First-principles data

PBEsol predicts that the CrPtTe4 (10-10) surface (P-3m1) (t_film = 3.4 Å) has a net magnetization of 0.7 Bohr magnetons per atom.

PBEsol predicts that the Fe2Si2Y (100) surface (I4/mmm) (t_film = 7.8 Å) (remark: doubtful) has an E_surf of 2.6 J/m^2.

GFN1-xTB (tight binding) predicts that γ-copper monobromide (F-43m) has a V/N of 25 Å³ per atom. In experiments on it, the volume is 23.03 Å³/atom (diffraction).

PET-MAD-S 1.6 (machine-learned potential) predicts that Bi3SbSe2Te4 (Cm) has a V/N of 34 Å³ per atom.

PBEsol predicts that Fe4HfW (P6_3mc) (remark: doubtful) has a net magnetization of 0.2 Bohr magnetons per atom.

LDA gives a two-dimensional crystal of AlGe2SbSe5 (P3m1) (1-layer) (remark: doubtful) an electron affinity of 4.3 eV.

BLYP predicts that C2CrTi (R-3m) (remark: doubtful: it includes the strain energy of another functional's geometry) has a formation energy of -0.4 eV per atom.

PBEsol gives CSi3 (C2/m) a mean density of states in a window of roughly ±0.4 eV centred on EF of 0.138 states/eV per atom.

r2SCAN predicts that CoIrNiRuSi8 (Pmm2) has a mean density of states in a window of roughly ±0.4 eV centred on EF of 0.325 states/eV per atom.

revPBE+D3(BJ) predicts that a (11-20) slab of CMgSnTe (slab thickness of about 8 Å, indexed in the ordered cell, Te atoms nearest the surface replaced with Se) has an electron affinity of 4.3 eV.

LDA predicts that a (101) slab of titanium(II) hydride (t ≈ 8 Å, outermost H atoms replaced with F) has a mean density of states in a window of roughly ±0.2 eV centred on EF of 0.566 states/eV per atom.

PBE predicts that a neutral O vacancy (site 3 of 3) in Co5F5NaO3 (Cm) (28-atom supercell) (remark: not the ground state) has a calculated ε(lowest unoccupied) − ε(highest occupied) of 0.000 eV.

r2SCAN gives a two-dimensional crystal of Se2SnZn (R3m) (1-layer) (remark: doubtful) an E_vac − E_VBM of 6.5 eV.

r2SCAN predicts that a neutral N vacancy in a sheet of boron nitride (32-atom supercell) has an electron affinity of 2.3 eV.

PBE predicts that BeGeCTe (I212121) (under +3% of biaxial strain in the (010) plane (on the ordered crystal's own axes)) (remark: doubtful: the average over energy may be far from the value at the Fermi level itself, and can even change the other way) has a mean density of states in a window of roughly ±0.4 eV centred on EF of 0.181 states/eV per atom.

PBEsol gives the (010) surface of cotunnite-type CaH2 (Pnma) (5.3 Å film) a slab thickness between the outermost nuclei of 4.276 Å and a separation of the closest pair of atoms of 2.091 Å.